Computed values

crystal  symmetry  system  functional  remark  computed VBM–CBM gap [eV]  experiment
cubic TlI  -  (110) face, 14.9 Å film  DFT-r2SCAN  -  2.16  bulk TlI (Cmcm): band gap = 2.8 eV
TiS3  -  sheet  DFT-HSE06  -  1.15  -
VNbTi$_2$O$_8$  C222  -  DFT-PBEsol  -  0.00  -
rutile MgF$_2$  -  -  HSE06@PBE  -  9.05  band gap = 12.2 eV
Al$_2$SeS  R3m  isolated sheet, 2 layers  HSE03  -  2.28  -
orthorhombic GeS  Pnma  isolated sheet, 2 layers  HSE06@PBE  -  1.95  GeS (Pnma): band gap = 1.6 eV (nanostructure, 60 layers, absorption edge)
cubic BAs  F$\bar{4}$3m  -  GW (G0W0 from PBE)  -  1.63  band gap = 1.8 eV (approximate value)
4H-SiC  -  (10$\bar{1}$0) face, 10.7 Å film, hydrogen-capped  RPBE  -  2.59  bulk SiC (4H, P63mc): band gap = 3.26 eV (300 K)
zinc-blende CdSe  -  -  DFT-PBEsol  -  0.47  band gap = 1.7 eV (sphalerite, 300 K, direct)
CuPt-ordered GaInAs$_2$  -  (11$\bar{2}$0) face, 8.4 Å film  TPSS  -  1.04  Ga0.5In0.5As (alloy): band gap = 0.8 eV (polycrystal, 100 K, direct, n = 5e16 to 2.5e18 cm-3, photoconductivity)
ScInGa2O6  R3  -  GW (G0W0 from PBE)  -  4.34  -
AlGaSc$_4$N$_6$  C2/m  -  r²SCAN+rVV10  -  0.97  -
SrMn2As2  P-3m1  (11-20) surface, 5.9 Å film  DFT-PBE  not the ground state  0.00  -
GeTiO$_3$  R$\bar{3}$  -  DFT-PBEsol  -  1.09  -
Y2Al4InGaN8  C2/m  -  HSE06@PBE  -  1.90  -
MgTiSnO5  Cmc21  -  DFT (LDA)  -  3.06  -
Mo$_2$Nb  P$\bar{3}$m1  (10$\bar{1}$0) face, 7.9 Å film  DFT-PBE  -  0.00  -
CrP  -  thin (100)-oriented layer, about 8 Å thick, with Sb for the outermost P  DFT-PBEsol  doubtful  0.00  -
alpha-cristobalite SiO$_2$  P4$_3$2$_1$2  (001) face, 5.3 Å film  PBE+D3(BJ)  -  3.28  bulk SiO2 (quartz, P3121): band gap = 9.0 eV (approximate)
Li2ClBr  P4/mmm  (110) surface, 21.4 Å film  HSE06@PBE  -  6.49  -
In$_2$BrI  Amm2  (010) face, 9.3 Å film  DFT (LDA)  -  1.31  -
GeTi2O6  C2  (001) surface, 17.8 Å film  DFT-PBEsol  -  3.44  -
Zn$_2$CdMgTe$_4$  Cm  -  PBE0@PBE  -  2.78  -
Ga$_3$ScO$_6$  R3  -  DFT-PBEsol  -  3.24  -